DFT results

Bi₂Te₂Se (space group P2₁/m, no. 11) by MACE-MPA-0+D3(BJ) (machine-learned potential) -> enthalpy of formation -0.3 eV atom⁻¹ [experimental value: Bi2Te2Se (R-3m): formation enthalpy = -101.6 kJ/mol, or -0.2106 eV/atom (powder, 298 K, EMF of concentration cells)]
Sc3Cu2 (space group P4/mmm) by PET-OMat-S (machine-learned potential) -> enthalpy of formation -0.2 eV atom⁻¹